Formula, Space group, measured, Theory, Result
alpha-PtZr, -, formation enthalpy = -190 kJ/mol, HSEsol, E_form -1.2 eV/atom
NbRh3, Pm-3m, volume = 14.43 Å³/atom (diffraction), rVV10, volume per atom 15 Å3/atom
perovskite TaKO3, -, "bulk modulus = 235 GPa (cubic perovskite, adiabatic)", vdW-DF3-opt2, bulk modulus 201 GPa
zinc-blende InAs, F-43m, "longitudinal speed of sound = 4.35 km/s, transverse speed of sound = 2.35 km/s, Debye temperature = 249 K (sphalerite)", optB88-vdW, compressional wave velocity v_p 3.92 km s⁻¹; transverse elastic wave velocity 2.14 km s⁻¹; Debye temperature 228 K